EuMg2H6 [P4/mmm] by HISS => calculated width of the largest electronic gap close to E_F 2.155 eV, calculated occupied-unoccupied gap 2.155 eV, highest spin magnetic moment among all atomic sites 6.852 μB
RbCN5O2 [P1], substitutional P on the N site (site 4 of 5), 1/20 substitution by DFT (LDA) => calculated width of the largest electronic gap close to E_F 2.195 eV, calculated occupied-unoccupied gap 2.195 eV
Mg2Zn2S3Se [R3m] by DFT-HSE06 => calculated width of the largest electronic gap close to E_F 3.071 eV, calculated occupied-unoccupied gap 3.071 eV
wolframite nickel tungsten oxide, substitutional Sb on the W site, 1/4 substitution by DFT-HSE06 (remark: not the ground state; doubtful) => calculated width of the largest electronic gap close to E_F 1.250 eV [expt.: NiWO4 (P2/c): optical gap 3.0 eV (from a Tauc plot that assumes an indirect gap, at room temperature, by optical absorption, on a platelet of compacted powder)]
Ag2CdGeS4 [Pmn21] by DD-r²SCANH => calculated width of the largest electronic gap close to E_F 2.088 eV, calculated occupied-unoccupied gap 2.088 eV [expt.: Ag2CdGeS4 (Pna21): band gap 2.32 eV (UV/vis/NIR diffuse reflectance)]
RbKPtTe2 [Imm2] by evGW0@r²SCAN => calculated width of the largest electronic gap close to E_F 2.079 eV, calculated occupied-unoccupied gap 2.079 eV
magnesium ditantalate [P42/mnm], substitutional Te on the Mg site, 1/4 substitution by DFT-HSE06 (remark: doubtful: the moment doesn't fit the electron count, so bands are partly filled on this k-mesh) => calculated width of the largest electronic gap close to E_F 2.280 eV, calculated occupied-unoccupied gap 0.000 eV, total spin magnetic moment of the cell 1.25 μB, highest spin magnetic moment among all atomic sites 0.671 μB [expt.: undoped MgTa2O6 (P42/mnm): band gap 4.28 eV (absorption edge in optical transmission)]
Sc4Al3N7 [C2/m], neutral Al vacancy defect (site 2 of 2), supercell size: 42 atoms by HISS (remark: doubtful: the moment doesn't fit the electron count, so bands are partly filled on this k-mesh) => calculated width of the largest electronic gap close to E_F 1.294 eV, calculated occupied-unoccupied gap 0.000 eV, total spin magnetic moment of the cell 2.5 μB, highest spin magnetic moment among all atomic sites 0.629 μB
Cs2Ni3S4 [Fmmm], neutral S-on-Ni antisite defect (site 2 of 2), supercell size: 36 atoms by DFT-HSE06 => calculated width of the largest electronic gap close to E_F 2.391 eV, calculated occupied-unoccupied gap 2.391 eV
Na2TlInS4 [P2/m], neutral Tl vacancy defect, supercell size: 32 atoms by DFT-HSE06 => calculated width of the largest electronic gap close to E_F 1.159 eV, calculated occupied-unoccupied gap 0.000 eV, total spin magnetic moment of the cell 3 μB, highest spin magnetic moment among all atomic sites 0.383 μB
Li2Ag2TiS4 [I-42m], substitutional Zr on the Ti site, 1/4 substitution by DFT-HSE06 => calculated width of the largest electronic gap close to E_F 2.529 eV, calculated occupied-unoccupied gap 2.529 eV
Ge7Si3 [Cm] by DFT-r2SCAN => calculated width of the largest electronic gap close to E_F 0.669 eV, calculated occupied-unoccupied gap 0.669 eV
WMoSSe3 [R3m], substitutional Cl on the S site, 1/4 substitution by DFT-PBEsol => calculated width of the largest electronic gap close to E_F 0.539 eV, calculated occupied-unoccupied gap 0.000 eV
ScIn3S6 [R3] by mBJ => calculated width of the largest electronic gap close to E_F 2.428 eV, calculated occupied-unoccupied gap 2.428 eV
β-MgMoO4 [C2/m], Mn substituting for Mo (site 2 of 2), 1 in 4 by DFT-PBEsol => calculated width of the largest electronic gap close to E_F 1.605 eV, calculated occupied-unoccupied gap 0.039 eV [expt.: undoped MgMoO4 (C2/m): band gap 4.97 eV (single crystal, optical absorption edge)]
MgCrP2O7 [C2], As substituting for P, 25% As by DFT-PBEsol (remark: doubtful) => calculated width of the largest electronic gap close to E_F 1.942 eV
MnGeN2 [Pna21], Sb substituting for Ge, 1 in 8 by DFT-HSE06 (remark: doubtful: the run may have ended in a false, metastable or unconverged electronic or spin state) => calculated width of the largest electronic gap close to E_F 1.282 eV, calculated occupied-unoccupied gap 0.375 eV [expt.: undoped MnGeN2 (Pna21): band gap 2.5 eV (powder, diffuse reflectance)]
Zn6S3Se2Te [P3m1], neutral S vacancy (site 2 of 3), 36-atom cell by B1WC => calculated width of the largest electronic gap close to E_F 0.943 eV, calculated occupied-unoccupied gap 0.943 eV
In4Al3As6Sb [Cm] by r²SCAN+rVV10 => calculated width of the largest electronic gap close to E_F 0.513 eV, calculated occupied-unoccupied gap 0.513 eV
SrMgH4 [Cmc21] by DFT-HSE06 => calculated width of the largest electronic gap close to E_F 3.712 eV, calculated occupied-unoccupied gap 3.712 eV
MgCd5S4Te2 [P3m1], neutral Te vacancy defect (next to 1 Cd and 3 Mg), supercell size: 36 atoms by DFT-HSE06 => calculated width of the largest electronic gap close to E_F 0.506 eV, calculated occupied-unoccupied gap 0.506 eV
K2CaCdSb2 [P-4m2], substitutional Sn on the Sb site, 1/8 substitution by B3PW91 (remark: doubtful) => calculated width of the largest electronic gap close to E_F 1.104 eV, calculated occupied-unoccupied gap 1.104 eV
Na2LiIrCl6 [R3], neutral interstitial H, supercell size: 40 atoms by HSEsol => calculated width of the largest electronic gap close to E_F 1.893 eV, calculated occupied-unoccupied gap 1.735 eV, total spin magnetic moment of the cell 1 μB, highest spin magnetic moment among all atomic sites 0.619 μB
BaSrTe2 [R3m], neutral Te vacancy (site 2 of 2), 28-atom cell by DFT-PBEsol (remark: doubtful: the moment doesn't fit the electron count, so bands are partly filled on this k-mesh) => calculated width of the largest electronic gap close to E_F 1.298 eV, calculated occupied-unoccupied gap 0.000 eV